Simulation summary

At the r2SCAN+D3(BJ) level, H₆O₂ICl (R3m) ((0001) biaxial strain, ε = -1%) shows an atomic volume of 13.7 Å^3/atom.
According to r2SCAN, RbNaS (F4̄3m) has a lowest zone-center optical phonon frequency (negative if imaginary) of 103.7 cm-1.
According to Stillinger-Weber (force field), ordered Hg₀.₈Zn₀.₂Se₀.₂Te₀.₈ (R3m) has a bulk modulus of 46 GPa.
At the HSE06 level, Sr₃Zn₃BiAs₂H₃ (R3) shows a lowest zone-center optical phonon frequency (negative if imaginary) of 68.34 cm-1.
According to LDA, Pd2RhIn3 (P-3m1) has an atomic volume of 16.4 Å^3/atom.
At the DD-r2SCANH level, BaFBr (Pnma) shows a calculated energy gap of 7.97 eV. Experiment gives BaFBr (P4/nmm) an optical gap of 7.6 eV (excitation spectrum threshold).
At the LC-ωPBE level, LaYV₂O₈ (I4̄m2) shows a calculated energy gap of 9.90 eV.
At the PET-OMAD-S (machine-learned potential) level, CaCd₂As₂ (P3̄m1) shows a Voigt–Reuss–Hill shear modulus of 29.61 GPa, an isotropic Young's modulus in the Voigt–Reuss–Hill (VRH) scheme of 75.07 GPa, an elastic constant C11 of 107.3 GPa, an elastic constant C12 of 41.61 GPa, an elastic constant C13 of 29.78 GPa and an elastic constant C33 of 76.89 GPa.